First-principles data

Crystal, Symmetry, System, lab value, Functional, Remark, Result
rhombohedral PdPtSTe, R3m, -, -, r2SCAN+D3(BJ), -, a-axis length 3.799 Å; unit-cell parameter c 18.99 Å
orthorhombic Al2Ga2PSb3, Amm2, "neutral Ga-on-Al antisite (Ga_Al) (next to 2 P and 2 Sb), 32-atom cell", -, DFT-PBEsol, -, average outward breathing displacement of the defect's nearest neighbours -0.002 Å; largest atomic shift in the host crystal 0.016 Å
InGa3Se4, Cm, "sheet, 1 layer", -, r2SCAN+rVV10, -, theoretical Eg^dir 2.358 eV
orthorhombic IrPtGe2, Pmn21, -, -, MACE-MPA-0 (machine-learned potential), -, "shear modulus (VRH average) 61.80 GPa; Hill Young's modulus EH 164.7 GPa; Poisson's ratio from the Hill-averaged bulk and shear moduli 0.333; isotropic aggregate VP 4.262 km s⁻¹; speed of sound (shear waves, polycrystal) 2.134 km s⁻¹; Debye temperature (elastic) 281.1 K"
tetragonal SrCaPBr(1 1 0) surface, P4/mmm, 12.3 Å film, -, PBEsol+D3(BJ), doubtful: it includes the strain energy of another functional's geometry, surface energy per unit area 0.58 J m-2
orthorhombic HfTa3Se7O, Pmm2, -, -, DFT-PBEsol, -, formation energy from the elements -0.92 eV per atom
B2 RuAl, Pm-3m, "neutral Al vacancy, 32-atom cell", -, DFT-r2SCAN, -, average outward breathing displacement of the defect's nearest neighbours -0.075 Å; largest atomic shift in the host crystal 0.075 Å
tetragonal ZrGeO4(1 0 0) surface, I-4m2, 7.7 Å film, -, optB86b-vdW, -, ionization energy 6.85 eV
rhombohedral AlCu(11-20) surface, R-3m, 5.6 Å film, -, DFT (LDA), doubtful: it includes the strain energy of another functional's geometry, surface energy per unit area 1.59 J m-2
HfZrTi2O8, Imm2, "Al substituting for Ti (site 2 of 2), 25% Al", -, DFT-PBEsol, doubtful, total spin moment ms of the cell 0.484 μ_B; largest local magnetic moment (spin contribution) 0.055 μ_B
orthorhombic Cs2CrS2, Ibam, -, -, PET-OMat-S (machine-learned potential), -, shear modulus (VRH average) 7.13 GPa; Hill Young's modulus EH 18.87 GPa; Poisson's ratio from the Hill-averaged bulk and shear moduli 0.324
trigonal Ti3CN2, P-3m1, -, -, DFT-PBEsol, -, DOS within ~0.2 eV of EF 0.390 states/eV per atom
hcp Cd, P63/mmc, "Au substituting for Cd, 1 in 36", -, DFT-PBEsol, -, DOS within ~0.4 eV of EF 0.254 states/eV per atom
CuInS2, P63/mmc, -, CuInS2 (I-42d): volume 21.20 Å³/atom (diffraction), CHGNet 0.3.0+D3(BJ) (machine-learned potential), doubtful: it relaxed to a cell whose proportions differ from the given one's by over 8%, V/N 21.6 Å3/atom
wurtzite Si0.5Ge0.5(11-20) surface, -, "5.9 Å film, hydrogen-capped", -, DFT (LDA), -, theoretical Eg^dir 2.539 eV
WMoO6, Amm2, "sheet, 1 layer", -, vdW-DF2, doubtful, work function 8.07 eV